SevenNet-l3i5 (machine-learned potential) run on VWO5 (space group I4mm) finished: lowest zone-centre optic mode frequency (negative when imaginary) = -434.6 cm⁻¹
GFN1-xTB (tight binding) run on beta-silicon nitride, +3.6% equibiaxial strain in (0001) finished: cell volume per atom = 11.9 Å³ per atom [experimental value: unstrained Si3N4 (P63/m): volume 10.40 Å³/atom (295 K, diffraction)]
PBE run on SnNbGe2 (space group Pmm2) finished: electronic density of states near the Fermi level (within about 0.2 eV) = 0.395 states/eV per atom, average Fermi velocity = 3.530 10⁵ m/s
PBE run on ordered Ge0.75Si0.25 (space group P-4m2, #115), +2% [001] uniaxial strain finished: cell length a = 3.993 angstrom, c lattice constant = 5.783 angstrom, volumetric mass density = 4.430 g/cm^3, average nearest-neighbour interatomic distance = 2.454 angstrom, shortest Si nearest-neighbour distance = 2.443 angstrom, distance from Si to its farthest first-shell neighbor = 2.443 angstrom
PBE run on Ta5NbN6 (space group Imm2, #44), +0.8% equibiaxial strain in (001) finished: distance from Nb to its farthest first-shell neighbor = 2.067 angstrom, (001) out-of-plane strain = -0.554 %
LDA run on ordered W0.5Mo0.5N (space group Pmm2, #25), +1.5% [010] uniaxial strain finished: electronic density of states near the Fermi level (within about 0.2 eV) = 0.521 states/eV per atom, average Fermi velocity = 5.293 10⁵ m/s
PBE run on ordered Zr0.375Ti0.625Si (space group Pmm2, #25), at p = 2 GPa finished: cell volume per atom = 15.9 Å³ per atom
PBE+U run on Gd3Co3Ga (space group Cmcm, #63) finished: max. atomic spin moment ms = 7.010 μB
PBE run on ZrCoGa4 (space group Cmcm) finished: max. atomic spin moment ms = 0.000 μB
PBE run on ordered EuHg0.5Cd0.5 (space group Fm-3m, #225), using the Eu2HgIn cell parameters finished: theoretical bandgap = 0.00 eV
revPBE run on Co3PbN (space group Pm-3m) finished: net magnetization = 0.75 μ_B/atom
PBE run on niobium arsenide (NbAs) (space group I4_1md, #109) finished: second-order elastic constant C44 = 85.76 GPa, Poisson's ratio (Hill) = 0.270, longitudinal sound velocity vl (polycrystalline) = 5.976 km s⁻¹, transverse wave speed cT in a polycrystalline solid = 3.355 km s⁻¹, ΘD (elastic) = 426.0 K [experimental value: Debye temperature 450 K (Weyl semimetal phase, single crystal, calorimetric, thermal relaxation calorimetry)]
LDA run on MgMn2S4 (space group Fd-3m, #227) finished: electronic density of states near the Fermi level (within about 0.4 eV) = 0.681 states/eV per atom, spin polarization near the Fermi level = -87.40 %, max. atomic spin moment ms = 1.969 μB
rev-vdW-DF2 run on ordered Mo0.75W0.25Te2 (space group Imm2, #44) finished: formation enthalpy = -0.21 eV atom⁻¹
PBE run on ordered Al0.75Ga0.25Sb0.5As0.5 (space group Fmm2, #42), +1.6% equibiaxial strain in (001) finished: cell length a = 8.587 angstrom, lattice parameter b = 8.602 angstrom, c lattice constant = 11.80 angstrom, volumetric mass density = 4.144 g/cm^3, average nearest-neighbour interatomic distance = 2.574 angstrom, shortest As nearest-neighbour distance = 2.540 angstrom
r²SCAN run on manganese diselenide (MnSe2) (space group Fd-3m, #227) finished: electronic density of states near the Fermi level (within about 0.4 eV) = 0.239 states/eV per atom, spin polarization near the Fermi level = 71.83 %, max. atomic spin moment ms = 3.289 μB [experimental value: MnSe2 (pyrite, Pa-3): ordered moment 5 μB (for Mn)]